{"compound": "Mo3TaCo12", "space_group": "R-3m", "method": "SevenNet-0 (machine-learned potential)", "bulk elastic modulus [GPa]": 252}
{"compound": "calcium nickel phosphide (Ca2Ni6P5)", "space_group": "I4/mmm, #139", "method": "PBE", "maximum local spin moment [Bohr magnetons]": 0.000}
{"compound": "cubic rhenium(VI) oxide", "space_group": "Pm-3m, #221", "system": "starting from the Im-3 phase", "method": "PBEsol", "ρ [g cm⁻³]": 7.416, "average nearest-neighbor distance [Å]": 1.872, "lattice parameter a [Å]": 3.743, "minimum distance from Re to any other atom [Å]": 1.872, "measured": "density = 7.43 g/cm³, a = 3.748 Å (D0_9)"}
{"compound": "barium calcium tin oxide (BaCaSn2O6)", "space_group": "P4/mmm, #123", "system": "under biaxial strain of -1.6% in the (001) plane", "method": "rigid-ion Morse (force field)", "volume per atom [Å3/atom]": 13.2}
{"compound": "Al2NP", "space_group": "P3m1, #156", "system": "under biaxial strain of -1% in the (11-20) plane", "method": "PET-OMAD-S (machine-learned potential)", "lowest optical phonon frequency at Γ (imaginary shown as negative) [cm^-1]": 143.3}
{"compound": "SnCsClI2", "space_group": "Pmmm, #47", "system": "under biaxial strain of +1% in the (001) plane", "method": "PBEsol", "d_max from Sn to its first coordination shell [Å]": 2.744, "relative change in the (001) interplanar spacing [%]": -0.732}
{"compound": "hP12-tungsten diboride", "system": "under biaxial strain of -0.8% in the (10-10) plane", "method": "LDA", "volume per atom [Å3/atom]": 8.8, "measured": "unstrained WB2 (P63/mmc): volume = 8.91 Å³/atom (diffraction)"}
{"compound": "CuAl3", "space_group": "P4/mmm", "method": "r2SCAN", "polycrystalline shear wave velocity [km/s]": 3.852, "θD^el [K]": 521.7}
{"compound": "sodium copper magnesium telluride (NaCuMgTe2)", "space_group": "P-4m2, #115", "method": "PBEsol", "E_form [eV/atom]": -0.43}
{"compound": "indium gallium aluminum antimonide (In2Ga2AlSb5)", "space_group": "C2221, #20", "method": "PET-OMAD-S (machine-learned potential)", "volume per atom [Å3/atom]": 31.0}
{"compound": "wurtzite boron antimonide", "method": "PBE", "isotropic shear modulus μ (Hill approximation) [GPa]": 85.89, "Hill Young's modulus EH [GPa]": 199.8, "C11 [GPa]": 225.3, "C12 [GPa]": 45.81, "C13 [GPa]": 23.38}
{"compound": "magnesium cadmium zinc sulfide (MgCd2ZnS4)", "space_group": "R3m, #160", "method": "PBEsol", "volume per atom [Å3/atom]": 22.8}
{"compound": "NaMgAlO3", "space_group": "C2/c", "method": "optB86b-vdW", "calculated direct band gap [eV]": 2.733}
{"compound": "niobium tungsten molybdenum selenide (Nb2WMoSe8)", "space_group": "Pmm2, #25", "system": "[001] axis strained uniaxially by -0.75%", "method": "GFN1-xTB (tight binding)", "calculated band-gap energy [eV]": 0.00}
{"compound": "CuAu-ordered InGaP2", "space_group": "P-4m2", "method": "PBE", "E_form [eV/atom]": -0.30}
{"compound": "2H-copper indium oxide", "space_group": "P63/mmc, #194", "system": "under biaxial strain of -2.4% in the (0001) plane", "method": "r²SCAN+rVV10", "lowest optical phonon frequency at Γ (imaginary shown as negative) [cm^-1]": 37.01}
{"compound": "europium lead telluride (EuPbTe2)", "space_group": "R-3m, #166", "method": "PET-OMat-S (machine-learned potential)", "E_form [eV/atom]": -1.04}
{"compound": "Mn-Ga-Al-Pb compound Mn2GaAlPb2", "space_group": "P4mm, #99", "method": "MACE-MPA-0 (machine-learned potential)", "C44 [GPa]": 20.70, "Hill-averaged Poisson ratio": 0.260, "polycrystalline longitudinal elastic wave velocity vl [km/s]": 2.731, "polycrystalline shear wave velocity [km/s]": 1.556, "θD^el [K]": 189.7}
{"compound": "scandium yttrium nitride (Sc5Y2N7)", "space_group": "R-3m, #166", "method": "PET-OMat-S (machine-learned potential)", "volume per atom [Å3/atom]": 12.4}
{"compound": "scandium indium gallium oxide (Sc2InGaO6)", "space_group": "R3, #146", "system": "[11-20] axis strained uniaxially by -2.4%", "method": "LDA", "calculated direct band gap [eV]": 3.387}
{"compound": "tin germanide (Sn4Ge3)", "space_group": "C2/m, #12", "method": "PBE", "volume per atom [Å3/atom]": 25.6}
{"compound": "Mn2GeMoO7", "space_group": "Cm, #8", "system": "under biaxial strain of -2% in the (001) plane", "method": "PBEsol", "lattice parameter a [Å]": 6.394, "unit-cell edge length b [Å]": 8.552, "c [Å]": 5.168, "ρ [g cm⁻³]": 4.681, "average nearest-neighbor distance [Å]": 1.822, "shortest Ge–neighbor distance in the first coordination shell [Å]": 1.751}
{"compound": "ordered HgTe0.5S0.5", "space_group": "R-3m, #166", "method": "LDA (VWN)", "remark": "doubtful", "near-Fermi-level density of states (DOS, window half-width ≈ 0.2 eV) [states/eV per atom]": 0.534, "avg. Fermi velocity vF [10⁵ m/s]": 6.040}
{"compound": "NaI", "space_group": "Fm-3m", "system": "+2.4% biaxial strain in the (001) plane", "method": "PBEsol", "volume per atom [Å3/atom]": 33.9, "measured": "unstrained NaI (Fm-3m): volume = 33.90 Å³/atom (diffraction)"}